First-principles data

Crystal, Symmetry, Case, Method, E_f [eV per atom], measured
hexagonal intermetallic CaTh6Pt3, P63mc, non-spin-polarized, DFT-r2SCAN, -0.72, -
orthorhombic intermetallic Yb2Pt3, Cmce, -, DFT-r2SCAN, -1.12, -
orthorhombic Na2CoO3 (sodium cobalt oxide), Cmcm, -, DFT-r2SCAN, -1.42, -
trigonal EuZn2As2 (europium zinc arsenide), P-3m1, -, DFT-r2SCAN, -0.82, -
cubic K2ReF6 (potassium rhenium fluoride), Fm-3m, -, DFT-PBE, -2.47, -
Gd3CuO6, P-1, -, DFT-r2SCAN, -2.97, -
SrSO4, I41/amd, -, DFT-r2SCAN, -2.38, SrSO4 (Pnma): formation enthalpy -1453.1 kJ/mol (298 K)
hexagonal V5C4P, P-6m2, -, DFT-PBE, -0.50, -
Ni6B5, C2, -, DFT-r2SCAN, -0.25, -
Na3AlAs2, Ibam, -, DFT-PBE, -0.52, -
hexagonal intermetallic LiGdGa, P-62m, -, DFT-r2SCAN, -0.42, -
RbBaTaO4, P21/m, -, DFT-HSE06, -2.72, -
orthorhombic Rb2K4O3 (rubidium potassium oxide), Immm, -, DFT-r2SCAN, -1.12, -
monoclinic HgIBr, Pc, -, r²SCAN+D4, -0.45, -
orthorhombic Sr3Fe2O7 (strontium iron oxide), Cmcm, -, DFT-r2SCAN, -2.43, -
Mn2PtO6, C2/m, -, DFT-r2SCAN, -1.53, -
cubic TcSi (technetium silicide), Pm-3m, -, r²SCAN+rVV10, -0.44, -
A15 Nb3Ir, -, -, DFT-PBE, -0.43, -
tetragonal LiFeO2 (lithium iron oxide), P4/mmm, -, r²SCAN+U, -1.88, "LiFeO2 (alloy, Fm-3m): formation enthalpy -750.7 kJ/mol (solution calorimetry)"
rhombohedral Mn3SnC (manganese tin carbide), R-3m, -, DFT-PBE, -0.01, -
tetragonal intermetallic Co2NiRh, I-4, -, DFT-r2SCAN, 0.02, -
monoclinic LiFeScS3 (lithium iron scandium sulfide), C2/m, -, r²SCAN+rVV10, -1.48, -
RbPrTe2, R-3m, -, DFT-PBE, -1.41, -
WIrPt, Pnma, -, DFT-r2SCAN, -0.30, -
tetragonal MgTiVO4 (magnesium titanium vanadium oxide), P4122, -, DFT-r2SCAN, -2.99, -
AgCd2AlTe4, I-42m, -, DFT-HSE06, -0.55, -
rhombohedral CoFe5O8 (cobalt iron oxide), R-3m, -, DFT-r2SCAN, -1.60, -
NaSbS2, R-3m, -, DFT-r2SCAN, -0.75, -
hexagonal YTiB4 (yttrium titanium boride), P6/mmm, -, DFT-r2SCAN, -0.84, -
AgBr2, C2/c, -, HSEsol, -0.24, -
tetragonal NaMgCoH4 (sodium magnesium cobalt hydride), I4mm, non-spin-polarized, DFT-r2SCAN, -0.14, -
triclinic NSF, P1, -, r²SCAN+D4, -0.51, -